Simulation summary

HSE06 predicts that ilmenite zinc tin trioxide (+1.5% isotropic strain within the (0001) plane) has a computed lowest direct band-gap energy E_dir of 3.292 eV. As measured, unstrained ZnSnO3 (R-3) has a band gap of 3.7 eV (powder, optical absorption).
DD-PBE0 gives ilmenite magnesium titanium trioxide (uniaxially strained by -3.6% along [1-100]) a computed lowest direct band-gap energy E_dir of 5.811 eV. Experiment gives unstrained MgTiO3 (R-3) a band gap of 3.7 eV (298 K).
r²SCAN predicts that rock-salt NaCl (+1.6% isotropic strain within the (110) plane) has a computed lowest direct band-gap energy E_dir of 5.896 eV. Experiment gives unstrained NaCl (rock-salt, Fm-3m) a band gap of 8.5 eV (approximate).
r2SCANh predicts that ZrO2 in C2/m has a computed lowest direct band-gap energy E_dir of 6.085 eV. In experiments on ZrO2 (monoclinic, P21/c), the smallest direct gap is 5.3 eV (electron energy loss spectroscopy).